Q: What does GGA-PBEsol give for ordered Sn0.2Si0.8C (Cm, no. 8) (-1% uniaxial strain along [010])?
A: The cell volume per atom is 11.2 A^3/atom.

Task: estimate the LDA result for Pb2LaTaO6 (C2/m) (remark: doubtful).
Answer: directionally averaged hole effective mass (harmonic mean) 0.888 m0

Task: estimate the RPBE result for barium zirconium tin selenide (Ba2ZrSnSe6) (P4/mmm, no. 123).
Answer: DOS near E_F (about ±0.2 eV) 0.388 states/eV per atom

Q: What does GGA-PBEsol give for VO2(B) (C2/m, no. 12)?
A: The cell volume per atom is 11.1 A^3/atom.
Experimentally, VO2 (C2/m) has a volume of 11.42 Å³/atom (diffraction).